We ran optB88-vdW on GaMgSc(10-10) surface (P63/mmc, no. 194) (d_slab = 12.3 Å) (remark: doubtful) and found that its density of electronic states g(E) within roughly 0.2 eV on either side of the Fermi level is 0.840 states/eV per atom.
When Ag3Cu(110) surface (P4/mmm, no. 123) (d_slab = 6.0 Å) is calculated with WC, the specific surface energy is 1.38 J m-2.
When ordered Mg0.8Zn0.2Se(11-20) surface (R3m, no. 160) (d_slab = 4.1 Å) is calculated with N12-SX, the calculated minimum direct band gap is 3.849 eV.
When ordered Mg0.5Cd0.5S(010) surface (Pna21, no. 33) (d_slab = 8.1 Å) is calculated with HSE06, the calculated minimum direct band gap is 3.645 eV.
We ran r2SCAN on Ga4La3Pd2Pt2 (Immm, no. 71) and found that its bulk modulus B0 is 92 GPa.
When F replacing O (F_O) (site 4 of 12) in BaI4O12Pd (P1, no. 1) (with 8.33% fluorine) is calculated with HSE06, the calculated widest band gap in the vicinity of the Fermi level is 1.768 eV, the calculated HOMO-LUMO energy gap ΔEHL is 1.768 eV and the net spin magnetisation per cell is 1 μ_B. When undoped BaI4O12Pd (P1) is measured, the band gap is 1.97 eV (UV-vis diffuse reflectance).
When AtO6RhSr(11-20) surface (P312, no. 149) (d_slab = 5.4 Å) is calculated with HSE06, the electron affinity (EA) is 3.95 eV.
When AuCaZn3 (I4mm, no. 107) is calculated with r2SCAN, the average volume per atom is 19.2 Å3/atom.
When AuIn6Pd5(001) surface (P2/m, no. 10) (d_slab = 7.0 Å) is calculated with r2SCAN (remark: doubtful), the density of electronic states g(E) within roughly 0.2 eV on either side of the Fermi level is 0.484 states/eV per atom.
When CrHf2N3(001) surface (Immm, no. 71) (d_slab = 13.8 Å) is calculated with HSEsol, the calculated Eg is 0.00 eV.
When ordered ScSbSe0.5S2.5 (Pm, no. 6) is calculated with HSE06+D3, the ΔE_mix vs. P21/m ScSbSe3 and P21/m ScSbS3 is -0.029 meV/atom.
When neutral O in an interstitial position (O_i) in CuSb5Ti10 (C2, no. 5) (32-atom cell, μi = μi(pure element)) is calculated with optPBE-vdW (remark: doubtful: it includes the strain energy of another functional's geometry), the defect formation energy is -4.29 eV.